Calculated properties

## K2Ni2O3 (I213)
r²SCAN+U results
largest atomic moment: 1.49 μB
magnetisation: 0.00 T
lead of parallel spins over the best other order: -61 meV per magnetic atom

## InGaTeSe (P63mc, no. 186)
HSEsol results
calculated band gap: 1.3 eV

## NaIO3 (R3c)
r²SCAN results
static dielectric constant: 7

## double perovskite Ca2FeOsO6
r²SCAN+U results
formation energy: -2.3 eV/atom

## CuAlTe2 (copper aluminum telluride) (I-42d, no. 122)
r²SCAN results
net magnetic moment: 0.0 μB/atom

## LuFeCoSi2 (lutetium iron cobalt silicide) (I-4m2, no. 119)
phonons alone in r²SCAN, at 300 K results
mean free path of electrons at 300 K in r2SCAN: 10.7 nm

## beta-NiNb2O6
r²SCAN+U results
volume: 11 Å³/atom
observed: NiNb2O6 (Pbcn): volume 11.09 Å³/atom (diffraction)

## Cu2Zn2SiS2Cl2 (I-4m2, no. 119)
HSE results
calculated band gap: 2.7 eV

## Sc7Ti2TaN10 (scandium titanium tantalum nitride) (P-1, no. 2), (103) face
r²SCAN results
surface energy: 1.4 J/m2

## Ti6ON (P-31c, no. 163), (10-10) face
r²SCAN results
surface energy: 2.1 J/m2

## Li2Zr3N4 (R-3m), spin-orbit: if heavy
r²SCAN with the coupling to phonons results
Sommerfeld coefficient γ in r2SCAN, with any correction for spin-orbit coupling: 10.23 mJ/(mol K²)

## Y2Hg9Ge4F24 (P-3)
r²SCAN+D4, for the best-conducting or the mean polarisation results
photon energy at which transitions between bands give an ε2 of 1 for the best-conducting or the mean polarisation: 0.69 eV

## CoPt2 intermetallic (P-3m1, no. 164)
r²SCAN results
bulk modulus: 234 GPa

## KCuO2 (potassium copper oxide) (Cmcm, no. 63), temperature: 300
HSE results
lattice thermal conductivity in its best direction at 300 K by the Boltzmann equation in HSE06: 14.94 W/(m K)
mean lattice thermal conductivity with one isotope of each element at 300 K by the Boltzmann equation in HSE06: 6.63 W/(m K)
share of the heat-carrying phonons' scattering that is by four-phonon collisions at 300 K by the Boltzmann equation in HSE06: 15.9 %
free path beyond which half of the heat is carried at 300 K by the Boltzmann equation in HSE06: 8.2 nm
lattice thermal conductivity along a at 300 K by the Boltzmann equation in HSE06: 1.81 W/(m K)
lattice thermal conductivity along b at 300 K by the Boltzmann equation in HSE06: 2.86 W/(m K)

## half-Heusler MgAuSn (F-43m, no. 216)
r²SCAN, for the best-conducting or the mean polarisation results
energy of the lowest plasmon for the best-conducting or the mean polarisation: 2.16 eV

## HfWRe2N6 (Amm2), (211) surface
r²SCAN results
surface energy: 2.4 J/m2

## K3PdAu5 intermetallic (P-3m1, no. 164)
r²SCAN results
shear modulus: 26 GPa
Young's modulus: 69 GPa

## LaVO4 (lanthanum vanadium oxide) (I41/amd, no. 141), temperature: 300
Boltzmann equation in PET-MAD, on a structure that the potential relaxed and DFT didn't results
share of the lattice thermal conductivity that is tunnelling between modes at 300 K by the Boltzmann equation in a learned potential: 4.43 %
share of the heat-carrying phonons' scattering that is by four-phonon collisions at 300 K by the Boltzmann equation in a learned potential: 11.7 %
free path beyond which half of the heat is carried at 300 K by the Boltzmann equation in a learned potential: 32.0 nm
lattice thermal conductivity along a at 300 K by the Boltzmann equation in a learned potential: 5.82 W/(m K)
lattice thermal conductivity along b at 300 K by the Boltzmann equation in a learned potential: 5.82 W/(m K)
lattice thermal conductivity along c at 300 K by the Boltzmann equation in a learned potential: 10.15 W/(m K)

## VCr2SiB5 (Pmm2, no. 25)
r²SCAN results
net magnetic moment: 0.0 μB/atom

## MgCd3Te4 (magnesium cadmium telluride) (Amm2, no. 38)
HSEsol results
electronic permittivity: 6.54
lowest optical vibration at Γ: 30 cm⁻¹
highest vibration at Γ, with the longitudinal shift: 267 cm⁻¹

## ZnSi2C2 (R-3m, no. 166)
r²SCAN results
shear modulus: 69 GPa
Young's modulus: 181 GPa

## LiMg11HgAu5Al6O24 (P2/m, no. 10)
r²SCAN with independent particles and HSE06's gap results
spread of the onset of absorption between polarisations: 2.19 eV
electronic permittivity by independent particles: 4.98
limiting solar efficiency of a film 500 nm thick: 10.3 %
absorption coefficient at 589 nm: 0.00 per μm

## Na4WO5 (P21/c), temperature: 300
Boltzmann equation in r²SCAN results
mean lattice thermal conductivity in r2SCAN at 300 K: 2.65 W/(m K)
lattice thermal conductivity in its worst direction at 300 K by the Boltzmann equation in r2SCAN: 2.28 W/(m K)
ratio of the best direction's lattice thermal conductivity to the worst's at 300 K by the Boltzmann equation in r2SCAN: 1.31
mean width of the phonons, as a share of their frequency, in r2SCAN at 300 K: 3.4 %
share of the lattice thermal conductivity that is tunnelling between modes at 300 K by the Boltzmann equation in r2SCAN: 17.63 %

## Ba2SrC6F5 (P-6m2, no. 187)
r²SCAN results
contrast of the reflectance between polarisations at 633 nm: 72 points
mean ε2 of the transitions between bands from 800 to 2500 nm: 0.1
mean absorption of a small sphere in water from 700 to 1350 nm: 41.5 μm² per μm³
mean absorption of a small sphere in water from 400 to 700 nm: 3.3 μm² per μm³